InGa3Sb4 (P-4m2)
functional: PBE+D3(BJ)
calculated VBM–CBM gap: 0.00 eV
measured: Ga0.75In0.25Sb (alloy, F-43m): band gap = 0.5 eV (polycrystal, 300 K, electrical and optical)

2H-AgCoO2 (P63/mmc), +0.75% biaxial strain in the (0001) plane
functional: DFT-r2SCAN
calculated VBM–CBM gap: 1.12 eV

ordered Si0.5Ge0.5 (#156), pressure: 3 GPa
functional: GW (G0W0 from PBE)
calculated VBM–CBM gap: 0.73 eV
measured: Si0.5Ge0.5 (alloy, amorphous): optical gap = 1.43 eV (film, hydrogenated a-Si,Ge:H, about 50 at.% Ge, magnetron sputtered, Tauc plot)

copper indium gallium oxide (Cu2InGaO4) (#51), +4.5% [001] uniaxial strain
functional: DFT-HSE06
calculated VBM–CBM gap: 1.60 eV

Nb2AgCu3 (P3m1)
functional: optB86b-vdW
calculated VBM–CBM gap: 0.00 eV

wurtzite zinc selenide, +1.5% (0001) biaxial strain
functional: DFT-PBE
calculated VBM–CBM gap: 1.12 eV
measured: unstrained ZnSe (wurtzite, P63mc): band gap = 2.83 eV (300 K)

magnesium niobate (#60), shear strain of +0.75% between the [100] and [010] directions
functional: DFT-PBEsol
calculated VBM–CBM gap: 3.64 eV
measured: unstrained MgNb2O6 (Pbcn): optical gap = 4.2 eV (single crystal, 15 K, optical absorption edge)

Cs2Al2SO3 (#166), (0001) plane strained biaxially by +1.5%, remaining dimensions unchanged
functional: HSE06@PBE
calculated VBM–CBM gap: 4.43 eV

HInO2 (#31)
functional: DFT-PBE
calculated VBM–CBM gap: 2.03 eV
measured: optical gap = 3.7 eV (at an unstated temperature, by diffuse reflectance, on a powder)

intermetallic Co2PtMn (#47)
functional: DFT-PBEsol
remark: not the ground state
calculated VBM–CBM gap: 0.00 eV

Ga2Se2Te, sheet
functional: DFT-HSE06
calculated VBM–CBM gap: 0.00 eV

Ga2O3 (C2/c)
functional: PBE0@PBE
calculated VBM–CBM gap: 4.94 eV
measured: Ga2O3 (C2/m): band gap = 4.8 eV

ordered CdSe0.5S0.5 (#31)
functional: DFT-PBEsol
calculated VBM–CBM gap: 0.53 eV

sodium tetrachloroindate (#166), pressure: 3 GPa
functional: HSE06@PBE
calculated VBM–CBM gap: 3.22 eV

ZrSi3O8 (Cmmm), on the lattice of GeSi3O8
functional: HSEsol
calculated VBM–CBM gap: 4.97 eV

indium oxide (#62)
functional: PBEsol+D3
calculated VBM–CBM gap: 0.32 eV
measured: In2O3 (bixbyite): band gap = 2.9 eV (direct, dipole-forbidden)

lutetium palladium silicide (LuPd2Si2) (#139)
functional: DFT-r2SCAN
calculated VBM–CBM gap: 0.00 eV
measured: band gap = 0 eV (a metal, no gap)

intermetallic ZrVW (#74), -1.5% (001) biaxial strain
functional: DFT-r2SCAN
calculated VBM–CBM gap: 0.00 eV

titanium tin sulfide (TiSnS4) (#82), +1.5% [001] uniaxial strain
functional: GW (G0W0 from PBE)
calculated VBM–CBM gap: 2.06 eV

indium gallium yttrium nitride (In2GaYN4) (#6)
functional: DFT-PBEsol
calculated VBM–CBM gap: 0.66 eV

SnGeSi2O8 (#6), -1% (001) biaxial strain
functional: HSE06@PBE
calculated VBM–CBM gap: 4.34 eV

rhombohedral potassium niobate (#160)
functional: GW (G0W0 from LDA)
calculated VBM–CBM gap: 3.99 eV

GeTaCSn (#156), pressure: 2 GPa
functional: DFT-PBE
calculated VBM–CBM gap: 0.00 eV

CdP2SnS6 (#146)
functional: optB88-vdW
calculated VBM–CBM gap: 1.77 eV

2H-silicon carbide
functional: GW (G0W0 from PBE)
calculated VBM–CBM gap: 3.13 eV
measured: band gap = 3.2 eV (2H)

HfTiO4 (I-4m2), +2% uniaxial strain along [001]
functional: DFT-HSE06
calculated VBM–CBM gap: 3.82 eV
measured: HfTiO4 (orthorhombic, Pbcn): optical gap = 3.42 eV (film, as deposited, indirect allowed transition, XPS Hf:Ti 0.48:0.52, optical absorption)

lanthanum yttrium aluminum oxide (LaYAl2O6) (#123)
functional: RPBE
calculated VBM–CBM gap: 3.17 eV

lithium hydride (#225), +1.6% strain along [111], no Poisson relaxation
functional: DFT-PBEsol
calculated VBM–CBM gap: 2.74 eV

rhombohedral perovskite lanthanum cobaltite
functional: DFT-r2SCAN
calculated VBM–CBM gap: 0.00 eV
measured: band gap = 0.6 eV (rhombohedral distorted perovskite)

zinc hafnium oxide (Zn2HfO4) (#227)
functional: HSE06@PBE
calculated VBM–CBM gap: 4.29 eV

chromium hafnium niobium nitride (CrHf4NbN6) (#164)
functional: HSEsol
calculated VBM–CBM gap: 0.00 eV

ordered Sn0.25Si0.75O2 (#12)
functional: HSEsol
calculated VBM–CBM gap: 4.90 eV